Simulation summary

Compound	Symmetry	System	Functional	Remark	Result	measured
ordered Mg0.5Hg0.5S	Cm, #8	-	DFT-PBEsol	without LO-TO splitting	top optical phonon 339 cm-1	-
TiSn2S5Se	P3m1, #156	-	HSE06+D3(BJ)	-	calculated smallest direct gap 0.994 eV; hole mass (harmonic mean over directions) 0.224 m_e	-
nickel boride (Ni2B)	I4/mcm, #140	at 1.5 gigapascals	DFT-PBEsol	-	volume 8 Å³/atom	Ni2B (I4/mcm) at ambient pressure: volume 8.82 Å³/atom (diffraction)
W-Au compound WAu4	R-3m, #166	-	DFT-r2SCAN	-	volume 17 Å³/atom	-
Nb2S3O	Pm, #6	-	HSE06+D3(BJ)	doubtful: the cell and its end members may not have kept one structure	energy of mixing from NbO2 and NbS2 in the R3m structure -2.168 meV/atom	-
NaKSeO4	I-4, #82	-	DFT-HSE06	-	density 2.341 g/cm³; mean distance to the nearest neighbour 1.890 Å; lattice constant a 5.918 Å; lattice constant c 8.308 Å; mean distance from the K site to its 4 nearest neighbours 2.719 Å	-
V-Cr compound V4Cr	R-3m, #166	at 12 gigapascals	DFT-r2SCAN	without LO-TO splitting	top optical phonon 306 cm-1	-
Lu4SiGe3O14	R-3m, #166	-	MACE-MPA-0 (machine-learned potential)	-	elastic constant C44 120.9 GPa; Poisson's ratio (Hill average) 0.266; longitudinal speed of sound in a polycrystal 6.619 km/s; transverse speed of sound in a polycrystal 3.737 km/s; elastic Debye temperature 561.1 K	-